Simulation summary

1. BaH2GeO4 (No. 122): DFT (r2SCAN) volume 12.7 Å³/atom
2. AgBiSCl2 (No. 63): r2SCAN+D3(BJ) volume 23.7 Å³/atom; vs expt.: volume 24.02 Å³/atom (diffraction)